First-principles data

- NbRuCN (space group Amm2, #38), keeping the RuMoCN lattice: BEEF-vdW calculated band gap 0.0 eV
- Al6Rh3NiNb2 (space group I4mm, #107): GGA-PBEsol calculated band gap 0.0 eV
- Pt2Zr2Ca (space group I4/mmm, #139): MS1 calculated band gap 0.0 eV
- AuBaO2 (space group P63/mmc, #194): HISS calculated band gap 0.0 eV
- AlSCl (space group P3m1), +1% uniaxial strain along [1-100]: revPBE0 calculated band gap 5.7 eV
- Ga4LaSr (space group I-4m2, #119), keeping the SrLaSi4 lattice: LDA calculated band gap 0.0 eV
- ZrSSe (space group P21/m, #11), (100) biaxial strain, ε = -1.5%: QSGW calculated band gap 1.4 eV; vs observed: unstrained ZrSSe (alloy, P-3m1): band gap = 1.32 eV (optical absorption)
- MgCdSeTe (space group I212121): revPBE0 calculated band gap 2.9 eV
- Cs2Ag2ZrS3Se (space group P1): AM05 calculated band gap 2.1 eV
- Cs2HfBr5I (space group I4mm), +2% uniaxial strain along [110]: AM05 calculated band gap 2.7 eV
- ordered Sr0.5Ca0.5F2 (space group P4/mmm, #123): SCAN+rVV10 calculated band gap 7.5 eV
- CuLu3O6 (space group P-1, #2): vdW-DF-C09 calculated band gap 0.4 eV
- WMoNb (space group Imma, #74): r²SCAN+SOC calculated band gap 0.0 eV
- Ni2Nb2Y (space group I4/mmm, #139): N12 calculated band gap 0.0 eV
- CuC2NH2Br (space group P-1, #2), (010) biaxial strain, ε = +1.2%: DSH+SOC calculated band gap 3.6 eV
- NiIr2La2 (space group Immm, #71), (001) biaxial strain, ε = +3%: LDA calculated band gap 0.0 eV
- TaHf3Se6Te2 (space group P2/m, #10): r²SCAN+rVV10 calculated band gap 0.0 eV
- CuSiO3 (space group Pmma, #51): PBEsol+D3(BJ) (remark: not the ground state) calculated band gap 0.3 eV; vs observed: CuSiO3 (dehydrated dioptase, R-3): band gap = 3.52 eV (powder, 300 K, UV-VIS reflectance)
- W2VZr (space group P4/mmm, #123): PBEsol+DMFT calculated band gap 0.0 eV
- 1T-HfS2 (space group P-3m1, #164): GW (G0W0@HSE06) calculated band gap 2.1 eV; vs observed: band gap = 2.0 eV (indirect)
- MgO (space group P42/mnm, #136): GGA-PBEsol calculated band gap 3.4 eV; vs observed: MgO (rocksalt, Fm-3m): band gap = 7.77 eV (300 K)
- LaNa2CsBr6 (space group R3, #146): TPSS calculated band gap 4.2 eV
- ordered Sn0.5Ge0.25Si0.25 (space group P-4m2, #115), (001) biaxial strain, ε = -1.5%: revTPSS (remark: doubtful: the gap is so narrow that the bands may be crossed or inverted) calculated band gap 0.0 eV
- Sn2CdMg2Te5 (space group R3m, #160), keeping the Mg2CdZn2Te5 lattice: HSE calculated band gap 0.4 eV
- kesterite CdCu2GeS4: HSE calculated band gap 1.8 eV; vs observed: CdCu2GeS4 (orthorhombic wurtzite-like, Pmn21): band gap = 2.05 eV (quoted from earlier experiment)
- VRb3O4 (space group I-42m, #121), keeping the K3VO4 lattice: r²SCANh calculated band gap 4.9 eV
- Ti3La4O12 (space group R-3, #148), +2.25% biaxial strain in (0001), no Poisson relaxation: HSE calculated band gap 4.4 eV; vs observed: unstrained Ti3La4O12 (R-3): band gap = 3.9 eV (powder, diffuse reflectance)
- Cu4Pd (space group I4/m, #87): r²SCAN calculated band gap 0.0 eV
- AlB2N3 (space group I-4m2, #119), (110) biaxial strain, ε = +2.25%: LAK calculated band gap 4.0 eV
- Li3Cl2At (space group Imm2, #44): HSE calculated band gap 4.2 eV
- WMnO4 (space group P-1, #2), keeping the CuWO4 lattice: HISS calculated band gap 3.5 eV
- NiCu3La6 (space group Amm2, #38), -0.5% axial strain in the [010] direction: GGA-PBEsol calculated band gap 0.0 eV